Calculated properties

- Pd (palladium): SevenNet-l3i5 (machine-learned potential) bulk modulus 166 GPa [measured: bulk modulus = 184 GPa (fcc)]
- Sn4S2TeSe in Pm: DFT (LDA) (remark: doubtful: the k-points may have missed a band edge, or a crossing of bands) me* 0.35 m_e
- Cd2ZnSeTe2 in P3m1, +1.6% isotropic strain within the (10-10) plane: Stillinger-Weber (force field) volume 30 Å³ per atom
- TiSn3S5Se3 in P3m1, [1-100] axis strained uniaxially by -1.2%: PBE+D3(BJ) σ (uniaxial, tension positive) -1.329 GPa
- ordered Mo0.5W0.5O3 in P4mm: DFT-HSE06 calculated lowest direct band-gap energy E_dir 1.196 eV
- SnSi2 in P3m1: DFT-PBEsol elastic stiffness coefficient c44 38.13 GPa
- ordered Sn0.25Si0.75 in Pmn21, +3.6% [010]/[100] shear strain: DFT-HSE06 calculated bandgap 0.7 eV
- H3TeCCl3 in P21/c, [010] axis strained uniaxially by -1%: HSE06@PBE calculated bandgap 4.0 eV
- InGa2P3 in P3m1: DFT-PBEsol me* 0.09 m_e
- TiS2 (titanium disulfide) in P-3m1, +1.5% isotropic strain within the (0001) plane: PBE+D3(BJ) lattice parameter a 3.407 Å, unit-cell edge length c 5.478 Å, volumetric mass density 3.376 g/cc, average nearest-neighbor distance 2.420 Å, shortest S–X distance (X in the first shell) 2.420 Å, largest S–ligand distance in the first coordination shell 2.420 Å [measured: unstrained TiS2 (P-3m1): density = 3.22 g/cm³ (293 K); unstrained TiS2 (octahedral, P-3m1): a = 3.405, c = 5.69 Å]
- rock-salt MnTe in Fm-3m, on the lattice of CrTe: DFT-PBE average nearest-neighbor distance 2.861 Å, mean distance d_avg of the 6 nearest atoms from the Mn site 2.861 Å
- L12 Pt3Ag in Pm-3m: DFT-r2SCAN volume 16 Å³ per atom [measured: volume = 14.83 Å³/atom (diffraction)]
- HfSiO4 (hafnium silicate) in I41/amd, +1.5% [110]/[001] shear strain: HSE06@PBE calculated bandgap 7.5 eV [measured: unstrained HfSiO4 (amorphous): band gap = 6.0 eV]
- Ta2VRu3Si3 in Amm2, using the Zr2VRu3Si3 cell parameters: optB88-vdW total magnetic moment per atom 0.1 μ_B/atom
- Hf6C5N in P-3m1: SevenNet-0 (machine-learned potential) volume 12 Å³ per atom
- Cu2TlInSe4 in I-4, +2.4% uniaxial strain along [001]: PET-OMAD-S (machine-learned potential) energy relative to the unstrained structure 1.327 meV per atom, σ (uniaxial, tension positive) 0.753 GPa
- Mg14AlGa in Amm2, +3% shear strain between [100] and [001]: DFT-PBEsol (remark: doubtful) energy relative to the unstrained structure 0.730 meV per atom
- ordered Sn0.3125Ge0.4375Si0.25 in P3m1: rSCAN volume 26 Å³ per atom
- Co2RuO4 in Imma: DFT-r2SCAN formation enthalpy -1.2 eV atom⁻¹
- Sc2Te3, sheet, +2% uniaxial strain along a shortest lattice vector, other dimensions held: PET-MAD-S 1.6 (machine-learned potential) wavenumber of the lowest-lying optical phonon at the Brillouin zone centre (negative if imaginary) 44.79 cm⁻¹
- Li2VBiO6 in R3, -1% isotropic strain within the (0001) plane: DFT-PBEsol volume 11 Å³ per atom
- In4N3Cl3 in Cm, -1% isotropic strain within the (001) plane: DFT-PBEsol calculated lowest direct band-gap energy E_dir 0.464 eV
- MnBr2 in C2/m: rVV10 total magnetic moment per atom 0.0 μ_B/atom
- SnSb2Te4, ultrathin sheet: DFT (LDA) electron affinity 4.4 eV